{"compound": "In₄SnTe₄", "space_group": "Pa3̄, #205", "method": "HSEsol", "effective mass of electrons [mₑ]": 0.10}
{"compound": "Ba₂SrZr₃O₉", "space_group": "Pm, #6", "system": "in the Ba₂SrTi₃O₉ lattice", "method": "DFT-PBEsol", "nearest-neighbor distance averaged over all atoms [Å]": 2.113, "mean distance between the zirconium site and the 6 closest atoms [Å]": 1.983}
{"compound": "bcc Sn", "observed": "Sn (I41/amd): volume = 27.06 Å³/atom (298 K, diffraction)", "method": "WC", "V/N [Å3/atom]": 26.3}
{"compound": "AuAlBrI₃", "space_group": "P1, #1", "method": "r2SCAN+D3(BJ)", "remark": "doubtful: this method may have relaxed the cell to another structure than the given one", "V/N [Å3/atom]": 38.2}
{"compound": "2H-CuAlO₂", "space_group": "P6₃/mmc, #194", "system": "+2.4% strain applied along the [112̄0] axis", "method": "DFT (r2SCAN)", "calculated smallest valence-to-conduction band gap at the same k-point [eV]": 2.859}
{"compound": "TaNbS₄", "space_group": "P3̄m1, #164", "system": "+2% equibiaxial strain in (0001), other strain components zero", "method": "DFT (LDA)", "calculated band gap E_g [eV]": 0.00}
{"compound": "BaTi₂O₅", "space_group": "Pnma, #62", "system": "+0.8% strain applied along the [010] axis", "method": "DFT (r2SCAN)", "effective mass of electrons [mₑ]": 2.21}
{"compound": "La₄PtSe₃", "space_group": "Cmmm, #65", "system": "+0.5% strain applied along the [010] axis", "method": "DFT-PBEsol", "V/N [Å3/atom]": 27.4}
{"compound": "C₉H₅F₃MoO₃", "space_group": "P1, #1", "method": "DD-r2SCANH", "calculated band gap E_g [eV]": 6.00}
{"compound": "LaAuSeSO₈", "space_group": "P3m1, #156", "method": "DFT (LDA)", "remark": "doubtful: it includes the strain energy of another functional's geometry", "formation energy per atom [eV/atom]": -1.62}
{"compound": "Ga4B3As7", "space_group": "R3m", "system": "-1% biaxial strain in the (0001) plane", "method": "DFT (r2SCAN)", "V/N [Å3/atom]": 18.5}
{"compound": "Ga2TeS", "space_group": "P4/mmm", "method": "DFT (LDA)", "mean density of states in a window of roughly ±0.2 eV centred on E_F [states/eV per atom]": 0.338}
{"compound": "Sr₂GePtO₆", "space_group": "Fm3̄m, #225", "method": "PET-OMAD-S (machine-learned potential)", "longitudinal wave velocity of the polycrystalline aggregate [km s⁻¹]": 6.106, "transverse elastic wave velocity in the polycrystal [km s⁻¹]": 3.475, "θ_D^el [K]": 506.1}
{"compound": "Al₆Si₅", "space_group": "R3̄c, #167", "system": "+2% strain applied along the [0001] axis", "method": "hybrid DFT (HSE06)", "effective mass of electrons [mₑ]": 0.23}
{"compound": "K₄NiPdS₄", "space_group": "C2/m, #12", "method": "DFT-PBEsol", "formation energy per atom [eV/atom]": -0.92}
{"compound": "LuNi₇O₁₂", "space_group": "Im3̄, #204", "method": "DFT-PBEsol", "remark": "doubtful", "formation energy per atom [eV/atom]": -1.19}
{"compound": "Cu₉In₂Ge", "space_group": "P4/mmm, #123", "system": "+1% equibiaxial strain in (110)", "method": "DFT (r2SCAN)", "V/N [Å3/atom]": 13.5}
{"compound": "TiMnFe₂Ir₂Al₂", "space_group": "P4̄m2, #115", "method": "mBEEF", "mean density of states in a window of roughly ±0.2 eV centred on E_F [states/eV per atom]": 0.322, "spin polarisation in the vicinity of the Fermi level [%]": 38.16, "largest local magnetic moment (spin contribution) [Bohr magnetons]": 3.413}
{"compound": "FeCu₇", "space_group": "Fm3̄m, #225", "method": "BEEF-vdW", "mean density of states in a window of roughly ±0.2 eV centred on E_F [states/eV per atom]": 0.848, "spin polarisation in the vicinity of the Fermi level [%]": -69.23, "largest local magnetic moment (spin contribution) [Bohr magnetons]": 2.446}
{"compound": "HfZrW₂C₂N₂", "space_group": "C2/m, #12", "method": "DFT (r2SCAN)", "V/N [Å3/atom]": 11.3}
{"compound": "SnSiGeO₆", "space_group": "P1, #1", "system": "+2.4% equibiaxial strain in (010)", "method": "WC", "remark": "doubtful", "directionally averaged hole effective mass (harmonic mean) [mₑ]": 4.526}
{"compound": "CsPbH", "space_group": "P21/m", "method": "PET-MAD-S 1.6 (machine-learned potential)", "remark": "without LO-TO splitting", "highest phonon wavenumber at q = 0 (without LO–TO splitting) [cm^-1]": 1377}
{"compound": "CaPdCl₆", "space_group": "R3̄m, #166", "system": "in the SrPdCl₆ lattice", "method": "HSE06+D3", "remark": "doubtful: it relaxed to a cell whose proportions differ from the given one's by over 8%", "calculated band gap E_g [eV]": 2.03}
{"compound": "Nb₆C", "space_group": "P3̄1m, #162", "method": "DFT-PBEsol", "mean density of states in a window of roughly ±0.2 eV centred on E_F [states/eV per atom]": 0.979}